Benchmark for LiNbO3 (R-3)

Volume
- calculated, HSE06: 11.93 Å³/atom
- experiment: 11.26 Å³/atom (diffraction)